{"compound": "Ge1 O7 Si2 Zn1", "space_group": "C2", "method": "rigid-ion Morse (force field)", "volume per atom [Å3/atom]": 10}
{"compound": "PdCuAl4", "space_group": "P4/mmm", "method": "PBE", "volume per atom [Å3/atom]": 17}
{"compound": "CdI2-type tin diselenide", "method": "PBEsol+D3", "volume per atom [Å3/atom]": 25, "lab value": "volume 25.73 Å³/atom (diffraction)"}
{"compound": "face-centered cubic yttrium", "method": "PBEsol", "volume per atom [Å3/atom]": 31, "lab value": "Y (P63/mmc): volume 33.01 Å³/atom (diffraction)"}
{"compound": "B1 Mo2 P1 W2", "space_group": "P21", "system": "uniaxial strain ε = +0.5% along [100]", "method": "r²SCAN", "volume per atom [Å3/atom]": 14}
{"compound": "copper(II) chloride", "space_group": "P21/c", "method": "PBE+D3(BJ)", "volume per atom [Å3/atom]": 19, "lab value": "CuCl2 (C2/m): volume 21.92 Å³/atom (diffraction)"}
{"compound": "WCoSi (tungsten cobalt silicide)", "space_group": "Amm2", "system": "uniaxial strain ε = +1.6% along [010]", "method": "PET-OMAD-S (machine-learned potential)", "volume per atom [Å3/atom]": 12}
{"compound": "PZT 50/50", "space_group": "R3m", "method": "SevenNet-l3i5+D3(BJ) (machine-learned potential)", "volume per atom [Å3/atom]": 14}
{"compound": "Bi2RuFeO6 (bismuth ruthenium iron oxide)", "space_group": "R3", "method": "PBEsol", "volume per atom [Å3/atom]": 12}
{"compound": "B2 N1 P1", "space_group": "P-6m2", "system": "under 6 GPa", "method": "r2SCAN+rVV10", "volume per atom [Å3/atom]": 12}
{"compound": "rhombohedral barium titanate", "method": "MACE-MPA-0 (machine-learned potential)", "volume per atom [Å3/atom]": 13, "lab value": "volume 12.83 Å³/atom (diffraction)"}
{"compound": "Bi4 I1 O4 P1", "space_group": "C2/m", "method": "r²SCAN", "volume per atom [Å3/atom]": 20}